KNaI2 [R-3m]; r2SCAN+rVV10; mean Bader charge (K) 0.82 e; mean Bader charge (Na) 0.87 e; mean Bader charge (I) -0.85 e
C<sub>11</sub>H<sub>14</sub>N<sub>4</sub> [P-1, No. 2]; r2SCAN+rVV10; volume 8 Å³ per atom
zirconia [Pnma, No. 62]; hybrid DFT (HSE06); theoretical least direct gap 5.80 eV; theoretical band gap with spin-orbit coupling 5.80 eV [expt.: ZrO2 (monoclinic, P21/c): smallest direct gap 5.3 eV (electron energy loss spectroscopy); ZrO2 (phase not stated): band gap 5.7 eV (approximate)]
PbOsO<sub>3</sub> [Fd-3m, No. 227]; DFT (r2SCAN); field gradient Vzz (Pb) -37.5 ×10²¹ V/m²; field gradient's asymmetry (Pb) 0.07; field gradient Vzz (O) 6.07 ×10²¹ V/m²; field gradient's asymmetry (O) 0.58; quadrupole coupling size (O) 3.76 MHz; highest NQR line (O) 1.07 MHz
NpMn2Si2 [I4/mmm]; DFT (r2SCAN); reflectance (450 nm) 45 %; reflectance (550 nm) 50 %; reflectance (633 nm) 52 %; reflectance (650 nm) 53 %
Sc<sub>2</sub>Zn<sub>2</sub>Ga<sub>3</sub> [Cmcm, No. 63]; DFT (r2SCAN); nearest neighbours (Ga–Ga) 2.37 Å; nearest neighbours (Zn–Ga) 2.43 Å; nearest neighbours (Sc–Ga) 2.90 Å
La5Bi4Se [Immm]; r2SCAN+rVV10; band centre from the Fermi level (filled shells, Bi 6p) -2.18 eV; electrons per atom (filled shells, Se 4p) 4.6; band centre from the Fermi level (filled shells, Se 4p) -4.09 eV
La<sub>2</sub>Al<sub>2</sub>Si [Cmcm, No. 63]; DFT (r2SCAN); nearest neighbours (Al–Si) 2.51 Å; nearest neighbours (Al–Al) 2.59 Å; nearest neighbours (La–Si) 3.21 Å; nearest neighbours (La–Al) 3.26 Å
Ba2CdZnAs2F2 [P-4m2]; hybrid DFT (HSE06); theoretical band gap 1.3 eV
MnCrNbTe4 [Cm]; DFT (r2SCAN); bulk over shear modulus 1.67; longitudinal sound speed 3.48 km/s; transverse sound speed 2.01 km/s; mean sound speed 2.23 km/s; Debye temperature 226 K; minimum lattice thermal conductivity 0.48 W/(m K)
SrNi<sub>2</sub>P [R-3m, No. 166]; DFT (r2SCAN); quadrupole coupling size (Ni) 17.7 MHz; highest NQR line (Ni) 8.83 MHz; field gradient Vzz (P) 2.92 ×10²¹ V/m²; field gradient's asymmetry (P) 0.00
Sc5Si6 [Cmmm]; DFT (r2SCAN); states at the Fermi level 0.37 per eV per atom
BaAuIn<sub>2</sub>Sn [Imm2, No. 44]; DFT (r2SCAN); interband ε2 (3 eV) 14; interband ε2 (5 eV) 5.0
Co<sub>2</sub>Pd [P-3m1, No. 164]; DFT (r2SCAN); mean Bader charge (Co) 0.14 e; mean Bader charge (Pd) -0.28 e
KNaOsBr<sub>6</sub> [P-31c, No. 163]; r2SCAN+rVV10; mean electron mass 19.00 electron masses
Nb<sub>8</sub>Ir [Fmmm, No. 69]; DFT (r2SCAN); energy of formation -0.2 eV per atom